Pd at the Pt position in InPtV6 (Pm-3, #200) (1 out of 4) was studied in HSE06 hybrid DFT, where its density of states within about 0.4 eV of the Fermi level equals 0.744 states/eV per atom.
Within HSEsol, W substituting for Ta in HfTaSe (P4/nmm) (1 in 8) is found to have a density of states within about 0.4 eV of the Fermi level of 0.397 states/eV per atom.
Within PET-OMat-S (machine-learned potential), the (11-20) facet of CoAs2O6 (P-31m, #162) (t_film = 7.2 Å) (remark: not the ground state) is found to have a surface energy of 1.1 J/m².
Within HSE06 hybrid DFT, Si substituting for Al (site 1 of 3) in Sr2MgAu3Al4 (C222) (1 in 12) is found to have a density of states within about 0.4 eV of the Fermi level of 0.397 states/eV per atom.
The (11-20) facet of AuCaSb (P63mc, #186) (t_film = 4.6 Å) was studied in rVV10, where its electron affinity equals 3.6 eV.
A neutral Na antisite on the Si site in LiNaSiH6 (P312, #149) (72-site supercell) was studied in r2SCAN meta-GGA (remark: doubtful: the moment doesn't fit the electron count, so bands are partly filled on this k-mesh), where its calculated widest gap near the Fermi level equals 2.103 eV and its calculated gap between filled and empty levels equals 0.000 eV.
BiLi2NaBr6 (R3, #146) was studied in TASK, where its calculated widest gap near the Fermi level equals 4.584 eV and its calculated gap between filled and empty levels equals 4.584 eV.
Within DFT-LDA, the (110) facet of Ru2VNb (P4/mmm, #123) (t_film = 4.1 Å) is found to have a density of states within about 0.2 eV of the Fermi level of 1.470 states/eV per atom.
Within MGGAC, monoclinic CoBa2Si2O7 is found to have a calculated widest gap near the Fermi level of 2.549 eV and a calculated gap between filled and empty levels of 2.549 eV.
Within DFT (PBEsol), Ag3Pd2Mg3 (P-62m, #189) is found to have a density of states within about 0.4 eV of the Fermi level of 0.323 states/eV per atom.
Within r2SCAN+SOC, the (001) facet of InZr2N (Cmcm, #63) (t_film = 4.6 Å) is found to have a work function of 3.4 eV.
A neutral N-site vacancy (next to 4 Ga) in Al3Ga2N5 (I-4m2, #119) (50-site supercell) was studied in DFT (PBEsol), where its calculated widest gap near the Fermi level equals 2.018 eV and its calculated gap between filled and empty levels equals 0.206 eV. Experiment gives Al3Ga2N5 (alloy, P63mc) a band gap of 5.0 eV (film, 10 K, band-edge photoluminescence peak).
Within r2SCAN meta-GGA, IrBaO5 (P-1, #2) is found to have a volume of 14 Å³ per atom.
Within DFT (PBEsol), the (100) surface of VAu (P21/m) (5.5 Å film) is found to have a work function of 4.5 eV.
Within r2SCAN+SOC, the (0001) facet of InMo3S3 (P63/m, #176) (t_film = 11.1 Å) (remark: doubtful: the cells may differ in a second way, such as a distortion that only some of them made, so their differences needn't come from the stated change) is found to have a work function of 4.6 eV.
Al4IrCo7Ta4 (Immm, #71) (closely spaced dopants) was studied in HSE06 hybrid DFT, where its density of states within about 0.4 eV of the Fermi level equals 0.150 states/eV per atom, its spin polarisation near the Fermi level equals 85.97 %, its net spin moment of the cell equals 16 μB and its largest spin moment on one atom equals 1.485 μB.
Within DFT (PBEsol), the (100) facet of MoZrN (P4/nmm, #129) (t_film = 11.2 Å) is found to have a density of states within about 0.2 eV of the Fermi level of 0.632 states/eV per atom.
Ba2S (P4/nmm) was studied in r2SCAN meta-GGA, where its lattice constant a equals 4.553 Å and its lattice constant c equals 12.81 Å.
Within QSGW, Ti2PbSnO6 (I4mm, #107) is found to have a median energy of the optical transitions of 8.302 eV.
Within HSE06 hybrid DFT, the (001) facet of ZnAgPd3 (C2/m, #12) (t_film = 21.1 Å) is found to have a calculated band gap of 0.0 eV.
Within DFT (PBEsol), Mo at the W position in CoWZrSi2 (I-4m2, #119) (1 out of 5) is found to have a substitution energy of -0.4 eV.
Mo5W4Nb (P4/mmm, #123) was studied in r2SCAN meta-GGA, where its lattice constant a equals 3.168 Å, its lattice constant c equals 15.89 Å, its density equals 13.62 g/cm³, its mean distance to the nearest neighbour equals 2.737 Å and its shortest distance between two atoms equals 2.727 Å.
NiFe4 (R-3m, #166) was studied in DFT-LDA, where its net moment equals 2.2 μB per atom. In experiments on Fe0.8Ni0.2 (alloy), the saturation moment per atom is 2.22 μB.
Cd at the Mg position in Zn4Au3MgBa2 (P-4m2, #115) (1 out of 4) was studied in rMS-RPBEl (remark: doubtful: it includes the strain energy of another functional's geometry), where its substitution energy equals 0.0 eV.
Within HSE06 hybrid DFT, the (010) facet of Al6NiRu3 (Amm2, #38) (t_film = 4.3 Å) is found to have a work function of 4.6 eV.
Within rigid-ion Morse (force field), the (010) facet of SnSiO4 (Cmmm, #65) (t_film = 9.7 Å) is found to have a surface energy of 2.0 J/m².
Zn2CdSSe2 (I-4m2, #119) was studied in HSE06 hybrid DFT, where its lattice constant a equals 4.053 Å, its lattice constant c equals 17.40 Å, its density equals 5.034 g/cm³, its mean distance to the nearest neighbour equals 2.456 Å and its shortest distance between two atoms equals 2.392 Å.
Within r2SCAN meta-GGA, Nb2Ta3TiC3 (P3m1, #156) is found to have a lattice constant a of 3.106 Å and a lattice constant c of 14.85 Å.
A neutral Ti antisite on the Co site in Co2Ti13 (P-1, #2) (30-site supercell) was studied in r2SCAN meta-GGA, where its mean outward shift of the defect site's first shell of neighbours equals 0.130 Å and its largest shift of a host atom equals 0.341 Å.
Within r2SCAN meta-GGA, neutral interstitial H in Rh2Y3 (R-3, #148) (30-site supercell) is found to have a density of states within about 0.4 eV of the Fermi level of 0.614 states/eV per atom.
Within HSE06 hybrid DFT, the (110) facet of Ca4O3F2 (C2/m, #12) (t_film = 12.6 Å) is found to have an electron affinity of 1.3 eV.
Within r2SCAN meta-GGA, a neutral Sr vacancy (3-fold site) in Sr5Pd2Ag (Fmmm) (32-atom cell) is found to have a mean outward shift of the defect site's first shell of neighbours of 0.254 Å and a largest shift of a host atom of 0.981 Å.